Simulation summary

| Formula | Symmetry | Method | Result | lab value |
|---|---|---|---|---|
| LaY(PO4)2 | #164 | r²SCAN | electron density-of-states effective mass 4.8 mₑ; N_C (300 K) 2.6e+20 cm⁻³; CB1–CB2 separation 0.06 eV; effective mass (holes) 2.7 mₑ; hole DOS effective mass 3.9 mₑ; VB effective density of states at 300 K 1.9e+20 cm⁻³ | - |
| C2H6MnO6 | #14 | HSE06 | largest unsigned sphere-projected magnetic moment among manganese sites 4.29 μB | - |
| Y2MgRh5Ge2 | #127 | r²SCAN | orbital-resolved DOS at E_F for Y 4d (eV⁻¹ per Y atom) 0.25; orbital-resolved DOS at E_F for Rh 4d (eV⁻¹ per Rh atom) 0.26; orbital-resolved DOS at E_F for Ge 4s (eV⁻¹ per Ge atom) 0.041; orbital-resolved DOS at E_F for Ge 4p (eV⁻¹ per Ge atom) 0.17 | - |
| Ba3CdU2S9 | #164 | r²SCAN+rVV10 shifted to the HSE06 gap | computed blueshift of the absorption onset from the bandgap 0.29 eV; direct absorption onset at α = 10 μm⁻¹ 2.61 eV; optical absorption coefficient for vertical transitions at a wavelength of 589 nm 0.066 per μm; η_max of an ideal 0.5 μm thick solar cell (direct transitions only) 15.1 % | - |
| Cs2LiScSb2 | Ibam | r²SCAN+rVV10 | average Bader charge of Cs 0.69 e; average Bader charge of Li 0.87 e; average Bader charge of Sc 1.55 e; average Bader charge of Sb -1.90 e | - |
| Ta2Ru3Si2 | #160 | HSE06 | computed smallest direct gap 1.69 eV; computed band gap with SOC 0.86 eV; computed smallest direct gap including spin–orbit coupling (SOC) 1.57 eV | - |
| PuHSe | #187 | r²SCAN | real part ε_1 of the complex permittivity for 633 nm light 7.8; optical dielectric constant (imaginary part, 633 nm) 1.5 | - |
| Y2MnPd3Si4 | #115 | r²SCAN | volume 17 Å³/atom | - |
| K4La3PuS8 | #166 | r²SCAN+rVV10 | NN Pu–S separation 2.84 Å; NN La–S separation 2.90 Å; NN K–S separation 3.21 Å | - |
| LiDyP4O12 | #15 | r²SCAN | C46 4.1 GPa | - |
| B1 NaI | - | GW (G₀W₀@r²SCAN) | computed smallest direct gap 6.23 eV; Z(VBM) 0.81; quasiparticle renormalization factor Z at the CBM 0.85; computed band gap with SOC 5.89 eV; computed smallest direct gap including spin–orbit coupling (SOC) 5.89 eV | band gap 5.9 eV (300 K, Tl-activated scintillator), band gap 5.9 eV (at an uncertain temperature) |
| K2ScCrO4 | #10 | r²SCAN+U | heat of formation -2.6 eV per atom | - |